Calculated properties

| Formula | Symmetry | System | Method | Remark | Volume [Å³/atom] | observed |
|---|---|---|---|---|---|---|
| orthorhombic sodium lanthanum titanate (NaLaTi2O6) | Imm2 | - | PBE | - | 11.8 | - |
| cubic AlLi2Ti | Fm-3m | - | SevenNet-l3i5 (machine-learned potential) | - | 15.1 | - |
| monoclinic TiW2HfO8 | Pm | -2% uniaxial strain along [010] | PET-OMat-S (machine-learned potential) | doubtful: it relaxed to a cell whose proportions differ from the given one's by over 8% | 12.0 | - |
| AgNbO3 | Pm-3m | - | vdW-DF-C09 | - | 12.5 | AgNbO3 (Pbcm): volume = 12.15 Å³/atom (292 K, diffraction) |
| tetragonal Ga2SbPAs2 | I-4m2 | - | PBEsol | - | 24.8 | - |
| tetragonal WZrYbO6 | P4mm | - | PET-OMat-S (machine-learned potential) | - | 14.2 | - |
| monoclinic Ta2O4S | C2/m | at 3 GPa | SevenNet-0 (machine-learned potential) | - | 20.6 | - |
| orthorhombic GaAlInScN4 | Imma | - | PET-OMat-S (machine-learned potential) | - | 10.7 | - |
| tetragonal Pt2GdGeSi | P4/nmm | - | PBE+U | - | 18.4 | - |
| Cd2SeTe | R3m | - | LDA | - | 30.2 | - |
| rock-salt scandium nitride | Fm-3m | - | PBEsol | - | 11.2 | volume = 10.94 Å³/atom (diffraction) |
| monoclinic NiPtTi2Si4 | Pm | +0.8% biaxial strain in the (001) plane | MACE-MPA-0 (machine-learned potential) | - | 14.8 | - |
| cubic RuFe | Pm-3m | - | revPBE | - | 13.4 | - |
| monoclinic GaInCu2O4 | C2/m | +2% uniaxial strain along [001] | PET-OMAD-S (machine-learned potential) | - | 12.4 | - |
| trigonal ordered In0.25Ga0.75N | P3m1 | - | PET-OMat-S+D3(BJ) (machine-learned potential) | - | 12.5 | - |
| trigonal TiSi3C4 | P3m1 | +1.6% biaxial strain in the (0001) plane | PBE | - | 11.4 | - |